Computed values

compound & symmetry & case & functional & remark & result & lab value \\
\hline
ordered Ta$_{0.5}$Nb$_{0.5}$WMo$_{4}$ & P$\bar{1}$ & (100) plane strained biaxially by +2.4% & BEEF-vdW & - & density of states within about 0.4 eV of the Fermi energy 0.538 states/eV per atom; avg. in-plane stress (+ = tension) 9.103 GPa & - \\
Ti$_{3}$Mn & Immm & - & HSE06 & - & density of states within about 0.2 eV of the Fermi energy 0.445 states/eV per atom; ⟨v$_{F}$⟩ 4.218 10⁵ m/s & - \\
Sr$_{2}$Ti$_{2}$SnO$_{8}$ & C2/m & - & HSE06 & - & atomic volume 13.9 Å^3/atom & - \\
CaGeF$_{6}$ & R$\bar{3}$ & - & r2SCAN & - & average high-frequency dielectric constant 1.971; directionally averaged long-wavelength refractive index 1.404; optical anisotropy Δn (n$_{e}$ − n$_{o}$) 0.007 & - \\
NbZn2 & I4/mmm & - & rev-vdW-DF2 & - & density of states within about 0.2 eV of the Fermi energy 0.312 states/eV per atom; ⟨v$_{F}$⟩ 6.553 10⁵ m/s & - \\
CaAg$_{2}$As$_{2}$ & P$\bar{3}$m1 & - & MACE-MPA-0 (machine-learned potential) & doubtful: it relaxed to a cell whose proportions differ from the given one's by over 8% & atomic volume 23.0 Å^3/atom & - \\
Sr$_{2}$ScTaO$_{6}$ & I4/m & - & HISS+SOC & - & calculated min. direct gap 5.839 eV & - \\
LaBr$_{2}$I & R$\bar{3}$m & - & HSE06+D3(BJ) & - & lowest zone-centre optic mode frequency (negative when imaginary) 39.74 cm^-1 & - \\
BeAu2SnS4 & I-4 & on the lattice of BeAg2SnS4 & B1WC & - & calculated E$_{gap}$ 0.90 eV & - \\
SrMgIn2Zn2 & P-3m1 & - & PBEsol & - & formation enthalpy -0.24 eV atom⁻¹ & - \\
WO$_{3}$ & Pm$\bar{3}$m & +2.25% [001]/[110] shear strain & HISS+SOC & - & lowest zone-centre optic mode frequency (negative when imaginary) -297.8 cm^-1 & - \\
Sc$_{3}$GaO & Pmmm & - & r2SCAN-L & - & calculated E$_{gap}$ 0.00 eV & - \\
hcp Ag & P6$_{3}$/mmc & +2.25% [11$\bar{2}$0]/[0001] shear strain & WC & - & density of states within about 0.2 eV of the Fermi energy 0.285 states/eV per atom; ⟨v$_{F}$⟩ 13.28 10⁵ m/s & - \\
ZrTaNb$_{4}$N$_{6}$ & P$\bar{6}$m2 & - & PBEsol & - & lowest zone-centre optic mode frequency (negative when imaginary) 79.91 cm^-1; ab-plane electron-phonon resistivity at 300 K 21.09 μΩ·cm; phonon-limited resistivity along the c axis at 300 K 35.02 μΩ·cm; λ$_{ep}$ 0.259; average distance an electron travels between collisions at 300 K 10.47 nm & - \\
MgCu$_{2}$SnTe$_{4}$ & I$\bar{4}$2m & - & HSE06 & - & calculated min. direct gap 0.984 eV; hole effective mass (harmonic mean over directions) 0.223 m₀ & - \\
Rb$_{2}$MnCl$_{4}$Br$_{2}$ & I4/mmm & - & PBEsol+U & - & magnetic moment 0.33 μ_B/atom & - \\
BaSiSe$_{3}$ & C2/m & - & HSE06 & - & formation enthalpy -1.28 eV atom⁻¹ & - \\
ZrAgZnIn & P4mm & - & RPA@r2SCAN & - & formation enthalpy -0.21 eV atom⁻¹ & - \\
MgZn$_{2}$Ga$_{3}$ & Cmmm & - & OFR2 & - & atomic volume 16.2 Å^3/atom & - \\
spinel CdIn2O4 & Fd-3m & +2.4% biaxial strain in the (111) plane, other dimensions held & r2SCAN & without LO-TO splitting & highest phonon wavenumber at q = 0 (without LO–TO splitting) 562 cm^-1 & - \\
ordered Mg$_{0.4}$Zn$_{0.6}$S$_{0.2}$Te$_{0.8}$ & R3m & - & LDA & - & formation enthalpy -0.60 eV atom⁻¹ & - \\
Heusler Rh$_{2}$CuSn & Fm$\bar{3}$m & - & LDA & - & density of states within about 0.2 eV of the Fermi energy 0.386 states/eV per atom; ⟨v$_{F}$⟩ 5.267 10⁵ m/s & - \\
Mg2ZrTi & P4mm & - & r2SCAN & - & ab-plane electron-phonon resistivity at 300 K 21.03 μΩ·cm; phonon-limited resistivity along the c axis at 300 K 42.45 μΩ·cm; λ$_{ep}$ 0.340; average distance an electron travels between collisions at 300 K 10.47 nm & - \\
Nb2Ru & I4/mcm & - & LDA & without LO-TO splitting & highest phonon wavenumber at q = 0 (without LO–TO splitting) 280 cm^-1 & - \\
inverse Heusler Fe$_{2}$CoSi & - & - & SCAN & - & magnetic moment 1.26 μ_B/atom & saturation moment per atom 1.22 μB (polycrystal, 5 K, SQUID magnetometry at 5 T) \\
rutile-type RuO$_{2}$ & - & +3.6% [110]/[001] shear strain & revTPSS & - & density of states within about 0.2 eV of the Fermi energy 0.549 states/eV per atom & - \\
Mg2Hg2ZnS5 & R3m & -0.75% biaxial strain in the (11-20) plane & PBEsol & without LO-TO splitting & highest phonon wavenumber at q = 0 (without LO–TO splitting) 388 cm^-1 & - \\
Co3CuAl2 & P4mm & -1.5% biaxial strain in the (001) plane & HSE06 & - & magnetic moment 0.87 μ_B/atom & - \\
ordered BeCd$_{0.5}$Zn$_{0.5}$Te$_{2}$ & P3m1 & - & GAM & doubtful & average high-frequency dielectric constant 8.006; directionally averaged long-wavelength refractive index 2.829 & - \\
MoCu$_{2}$Ag & P4/mmm & - & MACE-MPA-0 (machine-learned potential) & without LO-TO splitting & highest phonon wavenumber at q = 0 (without LO–TO splitting) 200 cm^-1 & - \\
ZrRhPtPd & Pmmm & - & r2SCAN & - & formation enthalpy -0.92 eV atom⁻¹ & - \\
TlYTe$_{2}$ & R3m & - & BLYP & - & CBM effective mass 0.57 m₀ & - \\